DFT results

InGa2P3 (P63mc), (10-10) surface plane, 6.8 Å slab / r2SCAN / surface energy γ 0.66 J/m^2
GaAl3S6 (Cm) / vdW-DF / theoretical direct gap Eg,dir 1.893 eV
NiPt, (110)-cut slab, film thickness ~12 Å, {100}-oriented with respect to the parent cubic axes / PBEsol / workfunction 5.39 eV
GaAlN2 (R3m), (11-20) surface plane, 6.3 Å slab / PBE / IP 5.78 eV
Pb2OFCl (Cmme), (110) surface plane, 10.6 Å slab / PBE / IP 5.64 eV
γ-TiCu (P4/nmm), (001) surface, 5.8 Å film / LDA / N(E) within ~0.2 eV of EF 2.261 states/eV per atom
Mg2GeSiO6 (R3), V_{Ge}×, 40-atom supercell / PBE / total spin magnetic moment of the cell 3.999 Bohr magnetons / maximum atom-resolved spin moment 0.470 Bohr magnetons
LiBC5 (Amm2), (010) surface plane, 3.8 Å slab / PBE / N(E) within ~0.2 eV of EF 0.174 states/eV per atom
3R graphite (carbon), Li_{i}×, -0.75% biaxial strain in the (0001) plane, 32-atom supercell / vdW-DF / theoretical occupied-unoccupied gap 0.000 eV
In5GaAlN7 (Cm), Si substituting for N (site 2 of 7), 1 in 21 / r2SCAN+D3(BJ)-ATM (remark: doubtful: it includes the strain energy of another functional's geometry) / ΔE_sub 3.78 eV
WMoS4 (P-6m2), vanadium substitutional on W, substituted fraction x = 1/4 / PBE+D3(BJ) (remark: doubtful) / theoretical widest gap in the density of states around EF 0.576 eV; vs experimental value: undoped WMoS4 (alloy, P63/mmc): band gap 1.4 eV (photoluminescence at ambient conditions)
K4ZnP2 (R-3m), (11-20) surface, 11.3 Å film / MACE-MPA-0 (machine-learned potential) / surface energy γ 0.29 J/m^2
zirconium oxide (Pca21), (100) surface plane, 8.0 Å slab / PBE (remark: doubtful: the cells may differ in a second way, such as a distortion that only some of them made, so their differences needn't come from the stated change) / theoretical VBM–CBM gap 3.72 eV; vs experimental value: ZrO2 (phase not stated): band gap 5.8 eV (gate oxide)
SnGe3 (P3m1) / LDA / volume per atom 25.5 Å³ per atom
gold, (111)-cut slab, roughly 12 angstroms thick / LDA / workfunction 5.64 eV
Be4ReGa (F-43m), Al_{Ga}, substituted fraction x = 1/4 / PET-MAD-S 1.6 (machine-learned potential) / ΔE_sub -0.76 eV